First-principles data

1. wurtzite cadmium telluride: Stillinger-Weber (force field) volume 34.0 Å³ per atom [measured: CdTe (F-43m): volume = 34.01 Å³/atom (diffraction)]